LiBaAlBi2 (I-4m2) / mTASK / calculated Eg (direct) 1.137 eV
ordered Ga0.5Al0.5N (P4/nmm, tetragonal), at 8 GPa / GGA-PBEsol / softest optical mode frequency at q = 0 (negative if unstable) 163.3 1/cm / Tr(κL)/3 at 300 K 25.96 W/(m K) / lattice thermal conductivity perpendicular to the c axis at 300 K 28.96 W/(m K) / lattice thermal conductivity in the c direction at 300 K 19.96 W/(m K) / orientation-averaged phonon thermal conductivity at 300 K for isotopically pure material 26.14 W/(m K)
SrCaMgPSb (Cmc21) / r²SCAN (remark: without LO-TO splitting) / highest-frequency Γ mode without LO–TO splitting 306 1/cm
PtGdLiGe2 (I-4m2, tetragonal) / GGA-PBEsol / cell volume per atom 17.5 Å3/atom
ordered Cd0.4Hg0.4Zn0.2Se (Cm, monoclinic) / GGA-PBEsol (remark: without LO-TO splitting) / highest-frequency Γ mode without LO–TO splitting 208 1/cm
ZnPbO2 (Pnma, orthorhombic), at 8 GPa / GGA-PBEsol (remark: without LO-TO splitting) / highest-frequency Γ mode without LO–TO splitting 523 1/cm
NiPtCo2Mo2 (P4/mmm, tetragonal) / PBEsol+DMFT / largest persistent d-electron local moment in the paramagnet 0.310 μB / maximum instantaneous local moment of a d shell 1.778 μB / quasiparticle mass renormalisation 1.394
ordered Mg0.8Hg0.2O (I4/m, tetragonal) / HSE / calculated E_gap 2.14 eV
Ga2AlCa (Cmcm, orthorhombic) / r2SCAN+rVV10 / density of electronic states g(E) within roughly 0.2 eV on either side of the Fermi level 0.339 states/eV per atom
ordered LaP0.75Sb0.25 (Cmmm, orthorhombic), on the lattice of Y4P3Sb / HSE / density of electronic states g(E) within roughly 0.2 eV on either side of the Fermi level 0.090 states/eV per atom
TiIn2MgO6 (R3, rhombohedral) / DFT-LDA / cell volume per atom 11.1 Å3/atom
SnW2P (P4mm, tetragonal) / HSEsol / calculated E_gap 0.00 eV
Al2InAs3 (I-4m2, tetragonal), on the lattice of InAl2P3 / GGA-PBEsol / softest optical mode frequency at q = 0 (negative if unstable) 41.86 1/cm
Y3Al2InN6 (C2/m) / r²SCAN / average of the 6 shortest interatomic distances from the Al site 2.275 Å
Ga2InRu6Nb3 (Immm, orthorhombic) / optPBE-vdW / density of electronic states g(E) within roughly 0.4 eV on either side of the Fermi level 0.207 states/eV per atom / NbRu2Ga–NbRu2In mixing energy (Fm-3m endmembers as reference) 8.174 meV per atom
ordered Sn0.125Ge0.125Si0.75 (P-42m, tetragonal) / DFT-LDA / cell volume per atom 21.5 Å3/atom
ordered YSc0.5Al0.5N2 (Pmmm, orthorhombic) / HSE / calculated E_gap 1.44 eV
MnCu2GeSe3Te (Cm, monoclinic) / r²SCAN / average of the 4 shortest interatomic distances from the Mn site 2.596 Å
ordered Si0.75Ge0.25O2 (C2, monoclinic) / GGA-PBEsol / incompressibility 14 GPa
Hf2FeLiO6 (R3, rhombohedral), on the lattice of LiFeTi2O6 / r²SCAN (remark: without LO-TO splitting) / highest-frequency Γ mode without LO–TO splitting 788 1/cm
CsN3 (R-3m) / r²SCAN (remark: doubtful) / hole eff. mass (directional harmonic avg.) 2.471 m₀
Sr3In4O9 (R32) / MGGAC / effective mass of electrons 0.33 m₀
IrPS (Pmn21) / HSE / calculated Eg (direct) 2.474 eV
Zn6S5Se (P31m) / GGA-PBEsol (remark: without LO-TO splitting) / highest-frequency Γ mode without LO–TO splitting 333 1/cm
ordered CdSe0.6Te0.4 (Imm2, orthorhombic), +1.6% biaxial strain in the (010) plane, other dimensions held / DD-r2SCANH+SOC / calculated E_gap 1.36 eV [experiment: CdSe0.6Te0.4 (hexagonal, P63mc): band gap 1.55 eV (film, optical absorption)]
L12 Pt3In (Pm-3m), +1.5% uniaxial strain along [111] / HSE / calculated E_gap 0.00 eV [experiment: unstrained Pt3In (Cu3Au type, Pm-3m): band gap 0 eV (a metal, no gap)]
PtN2O2 (R-3m, rhombohedral), at 1 GPa / SevenNet-l3i5+D3(BJ) (machine-learned potential) (remark: without LO-TO splitting) / highest-frequency Γ mode without LO–TO splitting 2436 1/cm
Ru2YCaSi2 (P4mm, tetragonal) / r²SCAN / E_form -0.79 eV per atom
MoTiW2Se8 (Pmm2, orthorhombic), +0.75% shear strain between [010] and [100] / r2SCAN+rVV10 / mean nearest-neighbour distance 2.530 Å / shortest Ti nearest-neighbour distance 2.519 Å / maximum distance from Ti to its first-shell neighbors 2.609 Å
ZnO (F-43m) / HSE / calculated Eg (direct) 2.378 eV [experiment: band gap 3.27 eV (zinc blende)]
Al6GaSb4As3 (R3m, rhombohedral) / DFT-LDA / effective mass of electrons 0.08 m₀
CsLaIn2I6 (R3) / PET-OMAD-S+D3(BJ) (machine-learned potential) / E_form -1.25 eV per atom